compound, space group, system, theory, remark, result, measured
TaMoW2, #225, -, DFT-HSE06, -, density of states within about 0.2 eV of the Fermi energy 0.304 states/eV per atom, -
MgCd3SeTe3, #156, -, PBEsol+D3(BJ), doubtful: it includes the strain energy of another functional's geometry, E_form -0.4 eV atom⁻¹, -
C2HgN2, I-42d, at 2 GPa, rev-vdW-DF2, -, average volume per atom 18 Å3/atom, C2HgN2 (I-42d) at ambient pressure: volume 20.90 Å³/atom (diffraction)
LaRhH6, #166, -, r2SCAN+rVV10, -, E_form -0.5 eV atom⁻¹, -
MgZnS2, Pm, -, DFT-r2SCAN, -, average volume per atom 21 Å3/atom, -
C4H4N8, P21/c, at 2 GPa, r2SCAN+D3(BJ), -, calculated E_gap 2.3 eV, -
Fe3CoN4, #215, -, OFR2, -, density of states within about 0.2 eV of the Fermi energy 0.472 states/eV per atom, -
TaCrIrNi, #47, -, DFT-HSE06, -, calculated E_gap 0.0 eV, -
CsIBr6, #2, initial space group P-1, DFT-HSE06, doubtful: it relaxed to a cell whose proportions differ from the given one's by over 8%, calculated E_gap 3.0 eV, -
CGa4Cl6O, #160, -, DFT (LDA), -, calculated E_gap 2.3 eV, -
KYS2, #166, -, DFT-HSE06, -, electron effective mass 0.55 m₀, -
HfPtAu7, #44, -, SG4, -, E_form -0.2 eV atom⁻¹, -